Calculated properties

When RuCuGa2 in Fm-3m is calculated with LDA, the volume per atom is 12.9 Å³/atom.
We ran PBE0 on In4NP2As in Cm and found that its volume per atom is 23.3 Å³/atom.
We ran PBEsol on ordered PbSbO2Br0.5Cl0.5 in Amm2 (-1.6% uniaxial strain along [001]) and found that its volume per atom is 18.8 Å³/atom.
We ran PET-OMat-S (machine-learned potential) on ordered Si0.5Ge0.5 in R-3m and found that its volume per atom is 22.0 Å³/atom.
When Mo3SSe4Te in Cm is calculated with LDA, the volume per atom is 20.2 Å³/atom.
When α-tin(II) sulfide in Pnma is calculated with r2SCAN, the volume per atom is 25.5 Å³/atom. In the lab, it shows a volume of 24.54 Å³/atom (diffraction).
When C2HgN2 in I-42d (at 0.5 GPa) is calculated with optPBE-vdW, the volume per atom is 20.4 Å³/atom. In the lab, C2HgN2 (I-42d) at ambient pressure shows a volume of 20.64 Å³/atom (diffraction).
We ran PBEsol on Mg5OSe4 in Immm and found that its volume per atom is 18.0 Å³/atom.
We ran PET-OMAD-S (machine-learned potential) on TiVInC in P-6m2 and found that its volume per atom is 13.8 Å³/atom.
We ran r2SCAN on PtNi4 in I4/m (-4.5% uniaxial strain along [110]) and found that its volume per atom is 11.5 Å³/atom.
When YCo4Ga in F-43m is calculated with PET-OMat-S (machine-learned potential), the volume per atom is 13.8 Å³/atom.
We ran rMS-RPBEl on ZrTa2 in Fd-3m and found that its volume per atom is 20.0 Å³/atom.
We ran HSE06 on Y2ZrP3 in I4/mmm (+0.5% biaxial strain in the (001) plane) and found that its volume per atom is 21.1 Å³/atom.
When SnCd3STe3 in Pm is calculated with HSE06, the volume per atom is 28.2 Å³/atom.
We ran r2SCAN on MgScCu2 in Fm-3m (-1% biaxial strain in the (111) plane) and found that its volume per atom is 15.8 Å³/atom.
We ran HSE06 on Ca2MnO3 in Immm and found that its volume per atom is 12.8 Å³/atom.